Computed values

## tetragonal Zn2SiS4 (space group I-42m)
HSE06 hybrid DFT results
formation energy: -0.86 eV atom⁻¹

## orthorhombic Ba4P2O (space group Cmce)
r2SCAN+rVV10 results
formation energy: -1.72 eV atom⁻¹

## tetragonal BeCdSi2As4 (space group I-4)
r2SCANh results
formation energy: -0.22 eV atom⁻¹

## Pd4Pt4Bi (space group I4/mmm)
r2SCAN meta-GGA results
formation energy: -0.10 eV atom⁻¹

## orthorhombic HfTiN (space group Imma)
r2SCAN meta-GGA results
formation energy: -1.40 eV atom⁻¹

## monoclinic CdSiAsP (space group Cc)
r2SCAN+rVV10 results
formation energy: -0.23 eV atom⁻¹

## orthorhombic Nb14S5 (space group Pnma)
r2SCAN meta-GGA results
formation energy: -0.65 eV atom⁻¹

## Tm2Mn2Co15 (space group R-3m)
r2SCAN meta-GGA results
formation energy: -0.13 eV atom⁻¹

## tetragonal PrMgGe (space group I4/mmm)
r2SCAN meta-GGA results
formation energy: -0.72 eV atom⁻¹

## iridarsenite (IrAs2) (space group P21/c)
r2SCAN+rVV10 results
formation energy: -0.57 eV atom⁻¹

## rhombohedral Cs5AuBi2 (space group R-3m)
r2SCAN meta-GGA results
formation energy: -0.55 eV atom⁻¹

## triclinic Y7ZnZr8N16 (space group P-1)
r2SCAN meta-GGA results
formation energy: -1.85 eV atom⁻¹

## Ti3NiZn2 (space group P4mm)
r2SCAN meta-GGA results
formation energy: -0.27 eV atom⁻¹

## hexagonal indium monotelluride (InTe) (space group P63/mmc)
r2SCAN+rVV10 results
formation energy: -0.44 eV atom⁻¹
experiment: InTe (I4/mcm): formation enthalpy -71.2 kJ/mol (298.15 K, direct synthesis in a calorimetric bomb)

## ZnAl (space group R-3m)
r2SCAN+D4 results
formation energy: 0.02 eV atom⁻¹

## face-centered cubic thallium, no spin
r2SCAN meta-GGA results
formation energy: 0.02 eV atom⁻¹

## cubic CaMg31Ge16 (space group I-43m)
B3LYP results
formation energy: -0.42 eV atom⁻¹

## BaZnO2 (space group Cmcm)
r2SCAN meta-GGA results
formation energy: -2.26 eV atom⁻¹

## orthorhombic GdMg2Co (space group Cmcm)
r2SCAN meta-GGA results
formation energy: -0.01 eV atom⁻¹

## tetragonal ScPd15Cu4 (space group P4/mmm)
r2SCAN meta-GGA results
formation energy: -0.22 eV atom⁻¹

## hexagonal Nb8Mo8Al4C12O (space group P63/mmc), no spin
r2SCAN meta-GGA results
formation energy: -0.52 eV atom⁻¹

## triclinic Ge8Si15CS48 (space group P1)
r2SCANh results
formation energy: -0.53 eV atom⁻¹

## tetragonal Hf2MoTl (space group P4/mmm)
r2SCAN meta-GGA results
formation energy: -0.12 eV atom⁻¹

## Y5Si4 (space group Cmce)
r2SCAN meta-GGA results
formation energy: -0.83 eV atom⁻¹

## Cu2GeTe2Se (space group Cmc21)
r2SCAN+rVV10 results
formation energy: -0.12 eV atom⁻¹

## stannite-type copper cadmium tin sulfide
r2SCANh results
formation energy: -0.56 eV atom⁻¹

## Mg16Cd7GeTe8Se16 (space group Pm)
HSEsol results
formation energy: -1.04 eV atom⁻¹

## Pd4Cu3Sb (space group Pmma)
r2SCAN+rVV10 results
formation energy: -0.25 eV atom⁻¹

## V12Ga3C8 (space group P63/mcm)
r2SCAN meta-GGA results
formation energy: -0.63 eV atom⁻¹

## trigonal Ca3Al3SbSi2O14 (space group P321)
r2SCAN meta-GGA results
formation energy: -3.08 eV atom⁻¹

## rhombohedral KCu4Sb2 (space group R-3m)
DFT (PBEsol) results
formation energy: -0.12 eV atom⁻¹

## tetragonal Cd2SeS (space group P-4m2)
r2SCAN+rVV10 results
formation energy: -0.75 eV atom⁻¹